Simulation summary

When MgCu2-type CePt2 is calculated with r2SCAN+rVV10, the lattice constant a is 7.723 Å. In the lab, it shows a = 7.725 Å (C15).

We ran r2SCAN0, Reuss's bound, as under hydrostatic pressure on CeVO4 [I41/amd] and found that its bulk modulus is 121 GPa. In experiments on CeVO4 (I41/amd), the bulk modulus is 118.9 GPa (zircon, high-pressure powder XRD).

When BaV2O6·H2O [P212121] is calculated with r2SCAN meta-GGA, the energy of formation is -2.36 eV per atom.

We ran HSE06 hybrid DFT on LiZnPO4 [Cc] and found that its static permittivity is 5.5.

We ran HSE06 hybrid DFT on perovskite KMgF3 [Pm-3m] and found that its isotropic shear modulus is 47.6 GPa, its isotropic Young's modulus is 117 GPa, its isotropic Poisson's ratio is 0.233, its elastic constant C11 is 135 GPa, its elastic constant C12 is 42.1 GPa and its elastic constant C13 is 42.1 GPa. Measurements on it find a shear modulus of 47 GPa (cubic perovskite), a Poisson's ratio of 0.233 (cubic perovskite, 293 K, Hill average of single-crystal elastic constants, ultrasonic pulse), a C11 of 138 GPa and a C12 of 44.1 GPa (298 K, ultrasonic pulse superposition).

We ran PBE+D3 on Re2P [Pnma] and found that its elastic constant C33 is 538 GPa, its elastic constant C44 is 230 GPa and its elastic constant C66 is 187 GPa.

When perovskite YFO is calculated with DFT (PBEsol), the energy of formation is -2.50 eV per atom.

We ran r2SCAN+U with independent particles and r2SCAN+U's gap, where absorption reaches 1 per μm on RbCoF3 [Pm-3m] (on the r2SCAN+U structure) and found that its computed optical gap is 5.03 eV.